DFT results

ordered Si0.125Ge0.875 (No. 215); PBE; unit-cell parameter a 5.727 angstrom
Pt (Fm-3m); PBEsol; unit-cell parameter a 3.917 angstrom; density 21.57 g cm⁻³; avg. NN distance r_NN 2.769 angstrom; smallest interatomic separation 2.769 angstrom [expt.: a = 3.92 Å (fcc), density = 21.45 g/cm³ (pure)]
marcasite iron ditelluride (010) surface, 12.3 Å thick layer; PBE (remark: doubtful); work function Φ 4.72 eV
1T-ferrous chloride, 2D sheet, number of layers: 3; rev-vdW-DF2; density of states within about 0.2 eV of the Fermi energy 0.803 states/eV per atom; electron spin polarization in an energy window around E_F -100 %; highest spin moment of any atom 3.498 Bohr magnetons
ordered Al0.5In0.5 (101) surface (No. 123), 10.3 Å thick layer; LDA (remark: doubtful: it includes the strain energy of another functional's geometry); surface energy γ 0.61 J/m2
SnGeTe2 (P4/mmm), (110) surface, 12.2 Å film; WC; computed band-gap energy 0.40 eV
Ni3Sb (Pmmn), (100) surface, 8.6 Å film; PBE; avg. NN distance r_NN 2.568 angstrom; z_max − z_min of the slab's atomic positions 6.735 angstrom; smallest interatomic separation 2.541 angstrom
Mg2PtSi (No. 194), Cu(Pt) defect, 1/8 substitution; LDA; unit-cell parameter a 4.238 angstrom; unit-cell parameter c 8.397 angstrom; doped-site bond distance d_avg, averaged over the 3 nearest neighbours 2.408 angstrom; volume change per atom -0.309 %
WMoSe2Te2 (P-6m2), neutral W-on-Mo antisite, 24-atom cell, from the pure elements; r2SCAN+rVV10 (remark: doubtful: it includes the strain energy of another functional's geometry); E_form 0.68 eV
AsI3, Cd substituting for As in a sheet, 1 in 8; LDA; highest spin moment of any atom 0.062 Bohr magnetons
kagome iron germanide; LDA; density of states within about 0.2 eV of the Fermi energy 0.842 states/eV per atom; electron spin polarization in an energy window around E_F -35.77 %; highest spin moment of any atom 1.542 Bohr magnetons [expt.: ordered moment = 1.5 μB (B35-type hexagonal kagome (CoSn type), single crystal, for Fe, neutron scattering)]
hexagonal cadmium sulfide; HSE06; computed band-gap energy 2.16 eV [expt.: band gap = 2.45 eV (wurtzite)]